First-principles data

ScCoC in P4₂/mmc, #131, no spin by DFT (r2SCAN) → calculated VBM–CBM gap 0.00 eV
Ti₂FeRuCo₂Al₂ in P-4m2, #115 by PBEsol+DMFT → calculated VBM–CBM gap 0.00 eV
GaBP₂ in P3m1, #156, +1.6% biaxial strain in the (11-20) plane by PET-MAD-S 1.6 (machine-learned potential) → strain energy per atom 6.947 meV atom⁻¹, average in-plane stress (tensile positive) 4.280 GPa
ordered Hf₀.₅Zr₀.₅N in P-6m2, #187, started as P-6m2 by optB88-vdW → calculated VBM–CBM gap 0.00 eV
Sc₈In₂AlGa in Imm2, #44, +4.5% biaxial strain in the (100) plane by DFT-PBEsol → mean atomic volume 22.4 A^3/atom
Sc4CoCu2Ga in R-3m, +1.2% biaxial strain in the (10-10) plane by DFT (r2SCAN) → mean atomic volume 17.1 A^3/atom
GdPd₂Ga₃ in P6/mmm, #191 by PBEsol+SOC → magnetic moment 1.16 Bohr magnetons per atom
C₂BiO₃ in C2/m, #12 by TPSS → calculated minimum direct energy gap 2.541 eV
Si₇C in Pm, #6 by DFT-PBEsol → enthalpy of formation 0.17 eV/atom
Sn₂Pb₂HgS₅ in Cm, #8 by DFT-PBEsol (remark: doubtful: the gap is so narrow that the bands may be crossed or inverted) → calculated minimum direct energy gap 0.403 eV
Nb₂MoO₈ in Cmm2, #35, +3% biaxial strain in the (001) plane by hybrid DFT (HSE06) → calculated VBM–CBM gap 2.41 eV
Ba₂BiSb₃O₈ in Cm, #8 by rev-vdW-DF2 → hole effective mass (harmonic mean over directions) 1.421 m_e
spinel Ni₂GeO₄, -1.5% uniaxial strain along [110] by DFT (r2SCAN) → largest local magnetic moment (spin contribution) 1.658 μB, strain energy per atom 1.792 meV atom⁻¹, axial stress under uniaxial loading (tensile positive) -3.638 GPa [measured: unstrained Ni2GeO4 (cubic, Fd-3m): ordered moment = 2.2 μB (for Ni, 4.2 K)]
Co2Pt2CuRu2 in Pm by DFT-PBEsol → mean atomic volume 12.9 A^3/atom
C8H8BrNO2 in P21 by r2SCAN+D3(BJ) → mean atomic volume 10.3 A^3/atom [measured: volume = 10.97 Å³/atom (296 K, diffraction)]
51R-SiC, +2.4% uniaxial strain along [0001] by Tersoff (force field) → strain energy per atom 9.756 meV atom⁻¹, axial stress under uniaxial loading (tensile positive) 12.73 GPa
Al₂CrTeO₈ in Cmmm, #65 by hybrid DFT (HSE06) → largest local magnetic moment (spin contribution) 2.122 μB
Ti2MnRh2AuGa2 in P-4m2, on the lattice of Ti2MnRh2CuGa2 by PET-OMat-S (machine-learned potential) → isotropic shear modulus μ (Hill approximation) 66.11 GPa, Young's modulus (Voigt–Reuss–Hill average) 180.7 GPa, elastic stiffness constant C11 340.2 GPa, elastic stiffness constant C12 124.4 GPa, elastic stiffness constant C13 206.5 GPa, elastic stiffness constant C33 273.0 GPa
delafossite CuGaO₂ in R-3m, #166, +1.5% uniaxial strain along [11-20], other dimensions held by DFT (r2SCAN) → strain energy per atom 1.792 meV atom⁻¹, axial stress under uniaxial loading (tensile positive) 3.752 GPa
SrMgAg₂Au₃ in C2, #5 by HSE12s → mean atomic volume 20.8 A^3/atom
C₂N₄O₄S₃ in C2/c, #15, at 1.5 GPa by HSE06+D3 → electron effective mass 2.93 m_e
Hf4GaC2Te in P-6m2 by DFT (r2SCAN) → average DOS within approximately ±0.2 eV of the Fermi level 0.205 states/eV per atom
Sc₂AlBN₄ in Pm, #6, on the lattice of Ga2AlBN4 by DFT (r2SCAN) → hole effective mass (harmonic mean over directions) 0.915 m_e
Nb₂V₂C₃ in C2/m, #12 by MACE-MPA-0 (machine-learned potential) → enthalpy of formation -0.59 eV/atom
BiSbSe₃ in C2/m, #12 by ωB97X → calculated VBM–CBM gap 4.93 eV
EuCu2Al in R-3m by DFT-PBEsol → ⟨vF⟩ 2.385 10⁵ m/s, spin polarisation in the vicinity of the Fermi level 62.27 %, isotropic shear modulus μ (Hill approximation) 33.06 GPa, Young's modulus (Voigt–Reuss–Hill average) 84.13 GPa, elastic stiffness constant C11 155.6 GPa, elastic stiffness constant C12 52.08 GPa
lithium niobate-type ZnGeO₃ by TASK → hole effective mass (harmonic mean over directions) 2.604 m_e
K2LiScBr6 in I4/m, +1.5% biaxial strain in the (001) plane by hybrid DFT (HSE06) → calculated minimum direct energy gap 4.525 eV, strain energy per atom 0.946 meV atom⁻¹, average in-plane stress (tensile positive) 0.335 GPa
MgZnHg₂Te₄ in I-42m, #121, +3% biaxial strain in the (001) plane, other dimensions held by DFT (r2SCAN) → strain energy per atom 15.66 meV atom⁻¹, average in-plane stress (tensile positive) 2.385 GPa
RhSn₂ in Fm-3m, #225 by PET-OMat-S (machine-learned potential) → isotropic shear modulus μ (Hill approximation) 17.06 GPa, Young's modulus (Voigt–Reuss–Hill average) 48.42 GPa, elastic stiffness constant C11 124.3 GPa, elastic stiffness constant C12 87.22 GPa, elastic stiffness constant C44 16.15 GPa, Voigt-Reuss-Hill Poisson ratio ν_VRH 0.419
Hf4TeSe3 in C2 by HSE12 → calculated VBM–CBM gap 0.00 eV
Ga₂Al₄N₃As₃ in Cm, #8, +2% uniaxial strain along [010] by DFT (r2SCAN) → average DOS within approximately ±0.4 eV of the Fermi level 0.065 states/eV per atom, strain energy per atom 2.457 meV atom⁻¹, axial stress under uniaxial loading (tensile positive) 2.553 GPa